Compound  Symmetry  System  Functional  Remark  Result  expt.
C  -  2D form  rSCAN  -  electron work function 4.32 eV  -
Na2AgScF6  Fm-3m  -  GGA-PBEsol  -  mass density 3.211 g/cm³; mean nearest-neighbour distance 2.239 angstrom; unit-cell parameter a 8.650 angstrom; Ag-site bond length averaged over the 6 nearest neighbours 2.334 angstrom  -
Cs2ZrI6  Fm-3m  -  PBE0@PBE  -  calculated direct band gap 3.686 eV  -
orthorhombic Pt₃Ag  Cmmm, #65  -  GGA-PBEsol  -  formation energy from the elements -0.01 eV atom⁻¹  -
orthorhombic Pb₃Zr₂SnO₉  Amm2, #38  -  PBE+U  doubtful  directionally averaged hole effective mass (harmonic mean) 1.764 m0  -
tetragonal Na₂Mn₂PAs  P4mm, #99  spin-paired calculation  r²SCAN  doubtful: it includes the strain energy of another functional's geometry  energy referenced to the solution from a ferromagnetic initial guess 461.0 meV per Mn atom  -
monoclinic Co₇Cu  C2/m, #12  -  AM05  doubtful: it includes the strain energy of another functional's geometry  formation energy from the elements 0.07 eV atom⁻¹  -
hexagonal FeRhGe  P6̄2m, #189  sheared by +2.25% between the [112̄0] and [11̄00] axes  GGA-PBEsol  -  calculated VBM–CBM gap 0.00 eV  -
rhombohedral Hf₄Ti₃N₇  R3̄m, #166  +1.5% strain applied along the [0001] axis  GGA-PBEsol  -  DOS within ~0.4 eV of EF 0.348 states/eV per atom; energy relative to the unstrained structure 2.714 meV/atom; stress along the uniaxial loading direction (positive for tension) 5.390 GPa  -
galena (PbS)  Fm3̄m, #225  (001) biaxial strain, ε = +2.25%  MACE-MPA-0 (machine-learned potential)  -  mean atomic volume 28.3 A^3/atom  unstrained PbS (Fm-3m): volume = 26.15 Å³/atom (diffraction)
trigonal Ba₃NiTa₂O₉  P3̄m1, #164  -  TPSS  doubtful: it includes the strain energy of another functional's geometry  formation energy from the elements -2.80 eV atom⁻¹  -
rhombohedral Sn₂PbSi  R3m, #160  -  GGA-PBE  -  formation energy from the elements 0.24 eV atom⁻¹  -